DFT-r2SCAN predicts that Si3P4 (P21/m) has a modulus of elasticity in shear of 16 GPa and a modulus of elasticity of 38 GPa.
DFT-r2SCAN predicts that La2Si2O (No. 59) has a volume of 22.8 Å3/atom.
DFT-r2SCAN predicts that Cs2LiBiO3 (No. 11) has a BTE-calculated LTC along the a axis at 300 K using r2SCAN of 0.57 W m⁻¹ K⁻¹, a BTE-calculated b-direction phonon thermal conductivity κph at 300 K in r2SCAN of 1.17 W m⁻¹ K⁻¹, a lattice thermal conductivity along the c axis at 300 K (BTE, r2SCAN) of 0.65 W m⁻¹ K⁻¹, a thermal-conductivity-weighted median phonon mean free path at 300 K from r2SCAN BTE calculations of 8.4 nm, a mean κ_lat at 300 K with no phonon–isotope scattering (r2SCAN phonon BTE) of 0.79 W m⁻¹ K⁻¹ and a r2SCAN BTE 4ph share of heat-carrying phonon scattering at T = 300 K of 19.0 %.
r2SCAN+rVV10 gives Bi2SeS2 (No. 166) a formation enthalpy of -0.41 eV/atom.
DFT-r2SCAN gives PaRuGe (No. 11) a root-mean-square Fermi speed ⟨v_F²⟩^(1/2) of 2.20 10⁵ m/s.
Boltzmann equation in r2SCAN gives α-LiAlO2 (temperature: 300, grain: 20) an average κL at 300 K (BTE, r2SCAN) of 23.89 W m⁻¹ K⁻¹, a lattice contribution to the thermal conductivity along the least conducting axis at 300 K, calculated by solving the BTE with the r²SCAN functional of 10.86 W m⁻¹ K⁻¹, a lattice thermal conductivity anisotropy ratio κ_max/κ_min at 300 K (BTE, r2SCAN) of 2.80, a r2SCAN BTE mode-averaged phonon linewidth normalized by frequency at 300 K of 1.40 %, a r2SCAN BTE coherent share of κ_lat at 300 K of 1.68 % and a direction-averaged κL (r2SCAN, 300 K, 20 nm grains) of 12.7 W m⁻¹ K⁻¹. Measurements on LiAlO2 (P41212) find a thermal conductivity of 13.5 W/(m K) (300 K, experimental value quoted from Ortiz et al.).
DFT-r2SCAN gives NdMnB4 (No. 55) (remark: 4f moments left out) a max. atomic moment of 2.55 μ_B, a spontaneous magnetization of 0.00 T, a magnitude of the spin polarisation of the Fermi-level density of states of 0.00 % and a magnetic energy difference ΔE = E_other − EFM (lowest-energy other order) of -34 meV per magnetic atom.
DFT-r2SCAN predicts that GeSi3C4 (P-4m2) has a volume of 10.7 Å3/atom.
DFT-r2SCAN predicts that Sr2YN2 (No. 166) has an electrical resistivity of a square nanowire 8 nm wide at 300 K (r2SCAN, with any SOC correction) of 26.2 μΩ·cm, a Drude momentum relaxation time of electrons at 300 K in r2SCAN, with any spin-orbit coupling correction included of 155.3 fs, a ρph(77 K) from Ziman's formula (r2SCAN, with any SOC correction) of 0.66 μΩ·cm, a Drude plasma energy at the r2SCAN level, with any correction for the spin-orbit interaction of 2.30 eV, a temperature coefficient of the phonon-limited resistivity at 300 K (r2SCAN, with any spin-orbit correction) of 0.406 % per K and an electrical resistivity anisotropy ratio (max/min) of 131.99.
r2SCANh predicts that Lu2Ge2O7 (No. 12) has a static dielectric constant of 11.5.
DFT-r2SCAN predicts that the Zn2Sn2AsP3 (20-1) surface (No. 5) (remark: may be polar) has a γ_surf of 0.94 J/m^2.
DFT-r2SCAN gives Bi4Fe3CrO12 (P1) a calculated direct gap Eg^dir of 1.29 eV.